PBE run on Ba2FeVO6 [P4/mmm] finished: computed band gap = 0.00 eV
PBE run on Fe2GaO4 [Imma], +2.4% biaxial strain in the (001) plane finished: V/N = 10.9 Å3/atom
PBEsol run on Ca6MnN5 [P6_3/mcm], NM calculation finished: computed band gap = 0.00 eV
r²SCAN run on Mg3Ag2P2S [P4/mmm] finished: cell parameter a = 3.883 Å, lattice parameter c = 9.514 Å, D_calc = 4.429 g/cm³, average nearest-neighbor distance = 2.636 Å
r2SCAN+rVV10 run on In3GaSe3S [P3m1], (0001) plane strained biaxially by -3% finished: V/N = 26.3 Å3/atom
MACE-MPA-0 (machine-learned potential) run on Cd4HgTe5 [Imm2] finished: formation energy per atom = -0.43 eV per atom
HSEsol run on Cu4GaAsO8 [I-4m2] finished: maximum local spin moment = 0.728 μB
PBEsol run on Ni [Fm-3m], -1% biaxial strain in the (111) plane finished: density of states N(E) averaged over approximately E_F ± 0.2 eV = 1.619 states/eV per atom, mean magnitude of the group velocity on the Fermi surface = 2.870 10⁵ m/s, spin polarization near E_F = -79.28 %, maximum local spin moment = 0.613 μB, E_strained − E_unstrained = 3.340 meV/atom, average in-plane normal stress (+ tensile, − compressive) = -5.134 GPa [experiment: unstrained Ni (Fm-3m): ordered moment = 0.62 μB (for Ni, neutron scattering)]
PET-OMat-S+D3(BJ) (machine-learned potential) run on BiSb3Se6 [R3m] finished: formation energy per atom = -0.31 eV per atom
SevenNet-0+D3(BJ) (machine-learned potential) run on CsPbBr2Cl [P4/mmm], (100) plane strained biaxially by -0.8% finished: E_strained − E_unstrained = 0.897 meV/atom, average in-plane normal stress (+ tensile, − compressive) = -0.459 GPa
GW (G₀W₀@PBE) run on CdZnS2 [P63mc], +2% biaxial strain in the (10-10) plane finished: computed band gap = 2.10 eV
PBE run on EuPbTe2 [R-3m], -0.8% uniaxial strain along [0001] finished: maximum local spin moment = 6.637 μB, E_strained − E_unstrained = 0.316 meV/atom, applied uniaxial stress (σ > 0 for tension) = -0.297 GPa
PBEsol+D3(BJ) run on Heusler AuCuZn2 [Fm-3m], -2% uniaxial strain along [111] finished: density of states N(E) averaged over approximately E_F ± 0.2 eV = 0.242 states/eV per atom, mean magnitude of the group velocity on the Fermi surface = 13.65 10⁵ m/s
PBE run on MnNi2 [I4/mmm] finished: magnetic moment = 1.51 Bohr magnetons per atom
r2SCAN0 run on TiSiC2 [P3m1], in the unit cell of HfSiC2 finished: computed band gap = 2.54 eV
r2SCAN+rVV10 run on PtCo3Ge2Si2 [Amm2] finished: density of states N(E) averaged over approximately E_F ± 0.2 eV = 0.323 states/eV per atom, spin polarization near E_F = -51.07 %, maximum local spin moment = 0.943 μB
PET-MAD-S 1.6+D3(BJ) (machine-learned potential) run on rhombohedral tetraaluminium tricarbide [R-3m] finished: lowest zone-center optical phonon frequency (negative if imaginary) = 172.5 cm⁻¹
PET-OMAD-S+D3(BJ) (machine-learned potential) run on Ga2SeS [R3m] finished: V/N = 21.4 Å3/atom
PET-MAD-S 1.6 (machine-learned potential) run on TiHf2S6 [P-3m1] (remark: doubtful: it includes the strain energy of another functional's geometry) finished: formation energy per atom = -1.70 eV per atom
PBE run on W3MoSe5Te3 [Pm] (remark: doubtful: it includes the strain energy of another functional's geometry) finished: formation energy per atom = -0.31 eV per atom
LDA run on Ga6P2As3Sb [Cm] (remark: doubtful: the gap is so narrow that the bands may be crossed or inverted) finished: computed E_g^dir = 0.065 eV
r2SCAN+rVV10 run on barium aluminum niobate [Fm-3m] finished: bulk modulus K = 180 GPa
HSE06@PBE run on wurtzite carborundum, strained +2.25% in shear between [1-100] and [0001] finished: computed E_g^dir = 5.071 eV [experiment: unstrained SiC (3C, F-43m): smallest direct gap = 6.0 eV (298 K)]
PET-OMAD-S (machine-learned potential) run on InBSb2 [P-4m2], (001) plane strained biaxially by +1% finished: E_strained − E_unstrained = 1.441 meV/atom, average in-plane normal stress (+ tensile, − compressive) = 0.893 GPa